{"compound": "Mn5Pb2Al", "space_group": "I4/mmm", "method": "DFT (LDA)", "magnetic moment [μB per atom]": 1.5}
{"compound": "Mn2Co3Ge", "space_group": "P-3m1", "method": "SCAN", "magnetic moment [μB per atom]": 1.5}
{"compound": "BaVF6", "space_group": "R-3m", "method": "revTPSS", "magnetic moment [μB per atom]": 0.1}
{"compound": "IrCo4Pt2", "space_group": "R3m", "method": "DFT-PBEsol", "magnetic moment [μB per atom]": 1.0}
{"compound": "nickel(II) metaborate (NiB2O4)", "space_group": "C2/c", "system": "all spins aligned parallel", "method": "WC", "magnetic moment [μB per atom]": 0.3}
{"compound": "HfCrRuAl", "space_group": "F-43m", "system": "up-up-down-down antiferromagnetic order", "method": "DFT-r2SCAN", "magnetic moment [μB per atom]": 0.0}
{"compound": "CdI2-type FeBr2", "space_group": "P-3m1", "system": "spins parallel", "method": "v2-sregTM", "magnetic moment [μB per atom]": 1.3, "measured": "FeBr2 (P-3m1): saturation moment per atom 1.416 μB (in a saturating field, 4.2 K, magnetization above the metamagnetic transition at 3.15 T)"}
{"compound": "Co3Sn2Pd2Ni", "space_group": "P-4m2", "method": "v2-sregTM", "magnetic moment [μB per atom]": 0.6}
{"compound": "Eu2MgZnAl6", "space_group": "C222", "method": "DFT-r2SCAN", "magnetic moment [μB per atom]": 1.4}
{"compound": "Si3Cr2C2N3", "space_group": "R3m", "system": "at 16 GPa", "method": "DFT-PBEsol", "magnetic moment [μB per atom]": 0.0}
{"compound": "YCr2Si2", "space_group": "I4/mmm", "method": "mBEEF", "magnetic moment [μB per atom]": 0.0}
{"compound": "MnFe2PdCo2", "space_group": "P4mm", "method": "DFT-r2SCAN", "magnetic moment [μB per atom]": 2.3}
{"compound": "Ti3WRu3Co", "space_group": "P4mm", "method": "BLYP", "remark": "doubtful: the run may have ended in a false, metastable or unconverged electronic or spin state", "magnetic moment [μB per atom]": 0.0}
{"compound": "CrMoN2", "space_group": "P4/mmm", "system": "at 3 GPa", "method": "DFT-PBEsol", "magnetic moment [μB per atom]": 0.5}
{"compound": "TiPt2CoGe2", "space_group": "P-6m2", "method": "MS1", "magnetic moment [μB per atom]": 0.3}
{"compound": "EuIrPb", "space_group": "P4/nmm", "system": "at 4 GPa", "method": "DFT-PBEsol", "magnetic moment [μB per atom]": 2.3}